When Sc5AsTe5 (Cm) is calculated with DFT-r2SCAN, the shear modulus is 37 GPa and the Young's modulus is 91 GPa.

We ran DFT-r2SCAN on O_i in Sc3TiN4 (scandium titanium nitride) (Cmmm, orthorhombic) and found that its binding energy of one added O atom is -0.14 eV, its volume that one added O atom takes up is 13.1 Å³ and its change of the cell's net moment with one O atom added is 0.00 μB.

When Zn_i in boron carbide (B4C) (Cm, monoclinic) is calculated with the study of a defect in DD-RSH-CAM (with r2SCAN's lattice and size correction), the defect's acceptor level by DD-RSH-CAM, above the valence-band top is 3.54 eV.

When Ba3AlO5 (Pnma) is calculated with DFT-r2SCAN, the volume is 17.2 Å³ per atom.

We ran DFT-HSE06 on HfSe2S (P2_1/m, monoclinic) and found that its calculated least direct gap is 1.55 eV, its density is 6.35 g/cm³ and its energy above competing phases is 2 meV/atom.

When AgHg2GaTe4 (silver mercury gallium telluride) (I-4, tetragonal) is calculated with r2SCAN+rVV10, the shear modulus is 15 GPa and the Young's modulus is 40 GPa.

We ran DFT-r2SCAN on ScTi2Pb (Cmcm) and found that its elongation of the equilibrium shape is 1, its flatness of the equilibrium shape is 1.87, its share of the equilibrium shape on its main form of face is 43 %, its mean surface energy of the equilibrium shape is 1.22 J/m², its formation energy of a 5 nm particle is -0.106 eV per atom and its sphericity of the equilibrium shape is 0.86.

We ran DFT-r2SCAN on La4Ni3Ir intermetallic (Pmm2, orthorhombic) and found that its density is 8.30 g/cm³, its energy above competing phases is 22 meV/atom, its cohesive energy is 5.01 eV/atom and its states at Fermi level is 0.71 per eV per atom.

When ScCoB2 (scandium cobalt boride) (Pnma, orthorhombic) is calculated with DFT-r2SCAN, the volume is 10.0 Å³ per atom.

We ran DFT-r2SCAN on Cu2GeTe2Se (Cmc2_1, orthorhombic) and found that its energy of formation is -0.15 eV per atom.

We ran DFT-r2SCAN on Th3Pd12Hg intermetallic (Im-3m, cubic) and found that its shear modulus is 56 GPa and its Young's modulus is 149 GPa.

We ran r2SCAN+rVV10, harmonic on rhombohedral aluminium carbide and found that its lowest optical phonon at Γ (negative if imaginary) by r2SCAN is 179 cm⁻¹, its highest phonon at Γ without the LO shift by r2SCAN is 885 cm⁻¹, its lowest phonon among the waves that double the cell (negative if imaginary) by r2SCAN is 110 cm⁻¹, its most imaginary phonon (negative, or 0 if there is none) by r2SCAN is 0 cm⁻¹, its top of the phonon spectrum by r2SCAN is 886 cm⁻¹ and its mean phonon frequency by r2SCAN is 478 cm⁻¹. In experiments on it, the highest zone-centre phonon is 864.4 cm⁻¹ (powder, Raman).

When Ir3B2 (Fdd2) is calculated with DFT-PBEsol, the density is 16.94 g/cm³, the energy above competing phases is 50 meV/atom and the states at Fermi level is 0.61 per eV per atom.

When Cu5Au4Ga intermetallic (P-1, triclinic) is calculated with DFT-r2SCAN, the calculated band gap is 0.00 eV.

When a (001)-oriented surface of Sc5In intermetallic (Cmmm, orthorhombic) is calculated with DFT-r2SCAN, the surface energy is 1.22 J/m².

We ran DFT-r2SCAN on a (10-12)-oriented surface of MnCoGa intermetallic (P-3m1, trigonal) and found that its surface energy is 1.68 J/m².